silicon in R-3m was studied in DFT-PBEsol, where its cell volume per atom equals 14.1 Å^3/atom. When Si (Fd-3m) is measured, the volume is 20.02 Å³/atom (300 K, diffraction).
Within PET-OMAD-S (machine-learned potential), Pb3Si3N8 in P-6 is found to have a cell volume per atom of 13.6 Å^3/atom.
Within DFT-PBEsol, BiCrF6 in R-3 is found to have a cell volume per atom of 15.1 Å^3/atom.
K3In2Br5 in I4/mmm (under biaxial strain of -1.2% in the (100) plane) was studied in PET-OMat-S (machine-learned potential), where its cell volume per atom equals 37.1 Å^3/atom.
CoPd in R-3m was studied in DFT-PBEsol, where its cell volume per atom equals 12.7 Å^3/atom.
HgP2 in P63/mmc (+2% biaxial strain in the (0001) plane) was studied in r2SCAN+D3(BJ), where its cell volume per atom equals 23.1 Å^3/atom.
TiPtGe2 in Pmc21 (uniaxial strain ε = -1.5% along [010]) was studied in DFT-PBEsol, where its cell volume per atom equals 16.3 Å^3/atom.
Within DFT-PBEsol, KBe2BO3H2 in R32 is found to have a cell volume per atom of 11.1 Å^3/atom.
Within SCAN+rVV10, bismuth in P63/mmc is found to have a cell volume per atom of 30.3 Å^3/atom. In experiments on Bi (R-3m), the volume is 35.38 Å³/atom (diffraction).
Within rVV10, C22H14N2 in P21/c (P = 1 GPa) is found to have a cell volume per atom of 8.7 Å^3/atom. As measured, C22H14N2 (P21/c) at ambient pressure has a volume of 9.59 Å³/atom (293 K, diffraction).
LiSr2RuO6 in I4/m was studied in N12, where its cell volume per atom equals 11.7 Å^3/atom.
Within DFT-r2SCAN, SrFe2Ga5 in Immm (remark: doubtful) is found to have a cell volume per atom of 18.1 Å^3/atom.